[r2SCAN meta-GGA] KYbW2O8 in C2/c: spin moment at the Yb site = 0.96 μB
[G₀W₀@r2SCAN] Tl2S in R3, on the r2SCAN+rVV10 structure: calculated E_gap = 1.58 eV; vs experimental value: band gap 1.12 eV (anti-CdI2-type superstructure, optical absorption)
[BEEF-vdW] TmNi₂B₂C in I4/mmm: cell volume per atom = 10.8 Å^3/atom
[HSE06 hybrid DFT] C15 ZrFe₂: bulk elastic modulus = 123 GPa; vs experimental value: bulk modulus 148.2 GPa (C15, 0.9% porosity, ultrasonic velocities)
[r2SCAN+rVV10] KBO₂ in R-3c: cell volume per atom = 13.8 Å^3/atom; vs experimental value: volume 14.37 Å³/atom (diffraction)
[vdW-DF-cx] ZrGeO4 in I41/a: C33 = 321 GPa, C44 = 76.6 GPa, C66 = 94.7 GPa
[revPBE] wurtzite-stannite Cu₂CdSiS₄: cell volume per atom = 20.1 Å^3/atom; vs experimental value: volume 19.24 Å³/atom (diffraction)
[BEEF-vdW, with its ensemble's spread] alpha-SnO in P4/nmm: ΔEf = -1.31 eV/atom; vs experimental value: formation enthalpy -286 kJ/mol (tetragonal)
[G₀W₀@r2SCAN] hexagonal Na₃Sb in P6₃/mmc, lattice parameters and atomic positions from r2SCAN+rVV10: calculated minimum direct energy gap = 1.56 eV; vs experimental value: band gap 1.1 eV (hexagonal, Na3As type, n-type)
[HSE06+D3] cubic double perovskite Sr₂AlNbO₆: cell volume per atom = 11.4 Å^3/atom
[r2SCANh] half-Heusler TiCoSb: length of lattice vector a = 5.828 Å; vs experimental value: a = 5.872 Å (MgAgAs type (half-Heusler))
[AM05] BaMnO₃ in P6₃mc (remark: in its own antiferromagnetic order): magnetization M = 0.00 μB per atom
[RPBE] Cs₂AgBiBr₆ double perovskite: polycrystalline shear modulus G = 3.54 GPa, polycrystalline Young's modulus E = 9.82 GPa, aggregate Poisson's ratio = 0.385, C11 = 16.3 GPa, C12 = 13.2 GPa, C13 = 13.2 GPa; vs experimental value: Young's modulus 22.6 GPa, C11 44.5 GPa (by inelastic x-ray scattering, on a single crystal), C12 17.6 GPa (by inelastic x-ray scattering, on a single crystal)
[HSEsol] Nd10OSe14 in I41/acd: cell volume per atom = 24.7 Å^3/atom; vs experimental value: volume 25.10 Å³/atom (293 K, diffraction)
[B3LYP] Na3Sn2ClF6 in R-3c: length of lattice vector a = 5.807 Å, cell length c = 45.765 Å; vs experimental value: a = 5.741, c = 43.503 Å (296 K, X-ray diffraction)
[r2SCAN0] α-GeS (remark: of the electrons alone, at long wavelengths): index of refraction (n) = 2.83, double refraction = 0.214; vs experimental value: refractive index 3.5 (single crystal, 298 K, zero-frequency limit, electronic part only)
[optB88-vdW] antifluorite Li₂S: cell volume per atom = 15.3 Å^3/atom; vs experimental value: volume 15.62 Å³/atom (diffraction)
[an optimally tuned hybrid with spin-orbit coupling] LaCuOSe in P4/nmm, with r2SCAN cell and atomic positions: calculated E_gap = 2.99 eV; vs experimental value: band gap 2.8 eV (direct)
[r2SCAN meta-GGA] L12 Fe3Pt in Pm-3m: length of lattice vector a = 3.746 Å; vs experimental value: a = 3.727 Å (Cu3Au type (L1_2))
[r2SCAN+D4] tremolite (Ca₂Mg₅Si₈O₂₂(OH)₂): ΔEf = -3.03 eV/atom; vs experimental value: formation enthalpy -12320 kJ/mol (tremolite, 298.15 K)
[BLYP] B1 MnO: cell volume per atom = 11.3 Å^3/atom; vs experimental value: volume 10.96 Å³/atom (diffraction)
[LAK] GdVO₄ in I4₁/amd: length of lattice vector a = 7.255 Å, cell length c = 6.406 Å; vs experimental value: a = 7.21, c = 6.346 Å (298 K, powder XRD)
[r2SCAN+D3] Hf₂InC MAX phase: ΔEf = -0.84 eV/atom
[revTPSS] CdI2-type MnI₂ (remark: it relaxed far from the starting structure; in its own antiferromagnetic order): magnetization M = 0.00 μB per atom